DFT results

With GGA-PBE, we obtain for Hf2Si [I4/mcm] an average volume per atom of 19 A^3/atom.
Calculations on trigonal In3Ga2AlN6 [P3m1, trigonal] with GGA-PBE yield an average volume per atom of 14 A^3/atom.
Calculations on tetragonal Hf5TiN6 [P4/mmm, tetragonal] (uniaxial [100] strain of +2%) with AM05 yield an average volume per atom of 11 A^3/atom.
Calculations on fluorite-type Al2Cu (biaxially strained by -0.5% in the (111) plane) with GGA-PBE yield an average volume per atom of 16 A^3/atom. Measurements on unstrained Al2Cu (I4/mcm) find a volume of 14.96 Å³/atom (diffraction).
Calculations on BaAl2ZrO6 [P4/mmm] with r²SCAN yield an average volume per atom of 10 A^3/atom.
With r2SCAN+D3(BJ), we obtain for monoclinic HfSnSe2Te2 [Pm, monoclinic] (biaxially strained by -2.4% in the (100) plane) an average volume per atom of 29 A^3/atom.
With PET-MAD-S 1.6 (machine-learned potential), we obtain for trigonal Ga2BAs3 [P3m1, trigonal] an average volume per atom of 20 A^3/atom.
With GGA-PBEsol, we obtain for monoclinic Ag9CuIn2Sn4 [Cm, monoclinic] (uniaxial [100] strain of +3%) an average volume per atom of 19 A^3/atom.
Calculations on monoclinic TaSnS4 [P2/m, monoclinic] with r2SCAN+D3(BJ) yield an average volume per atom of 22 A^3/atom.
Calculations on cubic tungsten carbide [Fm-3m, cubic] (biaxially strained by -0.5% in the (110) plane) with GGA-PBEsol yield an average volume per atom of 10 A^3/atom. When unstrained WC (P-6m2) is measured, the volume is 10.38 Å³/atom (300 K, diffraction).
With revPBE, we obtain for cubic NdRh3C [Pm-3m, cubic] (biaxially strained by -0.75% in the (001) plane) an average volume per atom of 15 A^3/atom.
Calculations on cubic MoRu2Al [Fm-3m, cubic] (external pressure of 9 GPa) with GGA-PBE yield an average volume per atom of 14 A^3/atom.
Calculations on Ni2AsSb [P-6m2] (at 2 GPa) with PBE+D2 yield an average volume per atom of 15 A^3/atom.
With PET-MAD-S 1.6 (machine-learned potential), we obtain for orthorhombic Sr2AuN [Cmcm, orthorhombic] an average volume per atom of 24 A^3/atom. Measurements on it find a volume of 23.61 Å³/atom (diffraction).
Calculations on tetragonal ruthenium dioxide [P42/mnm, tetragonal] with GGA-PBE yield an average volume per atom of 11 A^3/atom. In experiments on it, the volume is 10.45 Å³/atom (diffraction).
Calculations on Ru2PtNi [Pmmm] with r²SCAN yield an average volume per atom of 13 A^3/atom.